First-principles data

tetragonal indium monoarsenide [#119] (under -1.5% of biaxial strain in the (001) plane) was studied in PBEsol, where its calculated ε(lowest unoccupied) − ε(highest occupied) equals 0.000 eV.

A neutral missing Si atom (v$_\text{Si}$) in tetragonal Ru$_2$YSi$_2$ [#139] (25-atom cell, from the pure elements) was studied in PET-MAD-S 1.6 (machine-learned potential), where its energy of formation equals 4.6 eV.

Within HSE06@PBE, stishovite (silicon(IV) oxide) [#136] is found to have a calculated minimum direct energy gap of 7.848 eV. As measured, it has an optical gap of 8.75 eV (single crystal, 290 K, optical absorption threshold).

orthorhombic VNbTi$_2$Si$_8$ [#21] was studied in PBE, where its density of states N(E) averaged over approximately E$_F$ ± 0.4 eV equals 0.319 states/eV per atom.

A neutral Al-on-La antisite in LaYAl2O6 [R32] (40-atom cell, from the pure elements) was studied in TPSS (remark: doubtful: it includes the strain energy of another functional's geometry), where its energy of formation equals 4.8 eV.

Within MACE-MPA-0+D3(BJ) (machine-learned potential), a neutral missing S atom (v$_\text{S}$) (next to 3 W) in trigonal MoWS$_2$Te$_2$ [#156] (24-atom cell, from the pure elements) is found to have an energy of formation of 3.8 eV.

tetragonal MnKAs [#129] was studied in PBE, where its density of states N(E) averaged over approximately E$_F$ ± 0.4 eV equals 0.099 states/eV per atom and its maximum spin magnetic moment on a single atom equals 3.823 μB. Experimentally, it has an ordered moment of 4.03 μB (powder, for Mn, 14 K, neutron diffraction).

Pb3CdSeSTe2 [P1] was studied in r2SCAN, where its density ρ equals 7.700 g/cm^3, its mean nearest-neighbor separation equals 3.026 Å, its a-axis length equals 7.596 Å, its b-axis lattice constant equals 7.597 Å, its c-axis length equals 14.47 Å and its average nearest-neighbor distance around Se (CN = 6) equals 3.082 Å.

Within r2SCAN, trigonal Ga$_3$InAs$_4$ [#156] (remark: doubtful: the cell and its end members may not have kept one structure) is found to have a mixing enthalpy with respect to P63mc InAs and P63mc GaAs of 26.21 meV atom⁻¹.

Within PBE+D3(BJ), a neutral missing S atom (v$_\text{S}$) (site 1 of 2) in trigonal tungsten sulfide selenide [#164] (36-atom cell) is found to have an average displacement of first-nearest-neighbor atoms away from the defect site of -0.028 Å and a greatest distance moved by any host atom of 0.040 Å.

An As-on-Si substitution (As$_\text{Si}$) in tetragonal Pd$_2$CaSi$_2$ [#139] (1 in 10) was studied in WC (remark: doubtful: it includes the strain energy of another functional's geometry), where its substitution energy equals 0.0 eV.

A Se-on-Sb substitution (Se$_\text{Sb}$) in cubic AgBa$_2$Sb [#225] (1 in 8) was studied in PBEsol, where its a-axis length equals 8.176 Å, its average distance from the dopant site to its 8 nearest neighbors equals 3.492 Å and its relative change in mean atomic volume equals -1.172 %.